Zn₃Cd₂MgS₆ (space group P3m1) | mBEEF | volume 22.3 Å3/atom
NbLiNa₂S₄ (space group P4̄2m) | PET-OMat-S (machine-learned potential) | lowest optical-branch frequency at the BZ center (negative for an imaginary mode) 43.48 cm⁻¹
MgY4Se7 (space group Cm) | AM05 | effective mass of electrons 0.52 m_0
YTeBr (space group Pmmn) | r2SCAN+D3(BJ) (remark: doubtful) | hole conductivity effective mass (directional harmonic mean) 0.501 m_0
InPS₃ (space group C2/m) | r2SCAN+D3(BJ) | effective mass of electrons 0.46 m_0
PdCu₂Ti (space group P4/mmm) | r2SCAN+rVV10 | net magnetic moment μ 0.40 μB per atom
CoLaP (space group I4₁md) | HSE (remark: doubtful: a missing or small moment may come from starting with too little spin, or none) | mean density of states in a window of roughly ±0.2 eV centred on E_F 0.500 states/eV per atom
Ge₄SF₆ (space group R3) | DFT-LDA | calculated energy gap 2.68 eV
AgAu₄Hf (space group C2/m) | GGA-PBEsol | E_f -0.31 eV atom⁻¹
Hg₃STe₂ (space group Cc) | Stillinger-Weber (force field) | Debye temperature (elastic) 152.3 K
TlCs₄I₄Cl (space group I4), uniaxially strained by -0.8% along [100] | DD-RSH-CAM | calculated smallest valence-to-conduction band gap at the same k-point 6.142 eV
PbHgSe₂ (space group P4̄m2), biaxial ε_∥ = +3%, (110) plane | HSE | calculated smallest valence-to-conduction band gap at the same k-point 1.260 eV | strain energy E_s 4.150 meV per atom | average in-plane stress (tensile positive) 0.636 GPa
InZnAsSe (space group R3m) | HSE | volume 26.1 Å3/atom
LaLiOS (space group P4/nmm) | r²SCAN | volume 17.6 Å3/atom
B₄P₂AsSb (space group P4̄m2) | PET-OMAD-S (machine-learned potential) | isotropic shear modulus μ (Hill approximation) 101.9 GPa | Young's modulus (Voigt–Reuss–Hill average) 245.5 GPa | elastic stiffness c11 287.5 GPa | elastic stiffness c12 43.45 GPa | elastic stiffness c13 81.70 GPa | elastic stiffness c33 255.6 GPa
BaAuNaTe₂ (space group P2/c) | r²SCAN | mean nearest-neighbour (NN) separation for tellurium 2.591 Å
YInO3 (space group Pnma), +3% biaxial strain in the (001) plane | r2SCAN+D3(BJ)-ATM | volume 13.2 Å3/atom; vs expt.: unstrained YInO3 (P63cm): volume = 13.86 Å³/atom (diffraction)
wurtzite AlN (space group P63mc) | HSE | calculated energy gap 5.63 eV; vs expt.: band gap = 6.2 eV (2H, 300 K)
HfNbV2C4 (space group P2/m) | GGA-PBEsol | mean density of states in a window of roughly ±0.2 eV centred on E_F 0.447 states/eV per atom | isotropic shear modulus μ (Hill approximation) 210.9 GPa | Young's modulus (Voigt–Reuss–Hill average) 512.0 GPa | Poisson's ratio (Voigt–Reuss–Hill average) 0.214 | longitudinal sound speed in the polycrystalline material 8.201 km s⁻¹ | transverse wave speed c_T in a polycrystalline solid 4.947 km s⁻¹
AgNi2Ga (space group P4/mmm) | LAK (remark: doubtful) | ⟨v_F⟩ 3.728 10⁵ m/s
In₂Pt₃Mg (space group P3̄m1) | GGA-PBEsol | lowest optical-branch frequency at the BZ center (negative for an imaginary mode) 45.41 cm⁻¹
Mg₂PbS₂Se (space group Cmc2₁) | r²SCAN | lowest optical-branch frequency at the BZ center (negative for an imaginary mode) 46.92 cm⁻¹
K4SSe (space group P4/mmm) | B1WC | calculated smallest valence-to-conduction band gap at the same k-point 3.200 eV
HfPt2Ni (space group P4/mmm) | PET-OMat-S (machine-learned potential) | volume 15.3 Å3/atom
Ta3Rh5 (space group Cmmm), -0.8% biaxial strain in the (001) plane | GGA-PBEsol (remark: without LO-TO splitting) | top zone-centre optical mode 221 cm⁻¹
CuPdScGe₂ (space group I4̄m2), biaxial ε_∥ = -3.6%, (001) plane | r²SCAN | cell length a 3.794 Å | cell length c 10.98 Å | ρ 7.569 g/cm3 | average nearest-neighbor distance 2.517 Å | shortest Ge–neighbor distance in the first coordination shell 2.369 Å | longest Ge–neighbour distance in the first coordination sphere 2.456 Å
AlRhF6 (space group R-3) | GGA-PBEsol | volume 11.2 Å3/atom
InCuAuY (space group Imm2) | SOGGA | mean density of states in a window of roughly ±0.4 eV centred on E_F 0.373 states/eV per atom
Cu₃NiMg₂ (space group R3̄m) | HSE | mean density of states in a window of roughly ±0.2 eV centred on E_F 0.252 states/eV per atom
LiAu₄ (space group I4/mmm) | r2SCAN+D4+SOC | E_f -0.20 eV atom⁻¹
Al₃P₂N (space group I4̄m2) | PET-OMat-S (machine-learned potential) | elastic stiffness c44 71.60 GPa | Poisson's ratio (Voigt–Reuss–Hill average) 0.261 | empirical-model Hv 9.072 GPa | longitudinal sound speed in the polycrystalline material 8.466 km s⁻¹ | transverse wave speed c_T in a polycrystalline solid 4.817 km s⁻¹ | Debye temperature (elastic) 622.8 K
ordered Sc₀.₅In₀.₁₂₅Al₀.₃₇₅N (space group R3m) | r²SCAN | cell length a 3.080 Å | cell length c 60.55 Å | ρ 4.884 g/cm3 | average nearest-neighbor distance 2.161 Å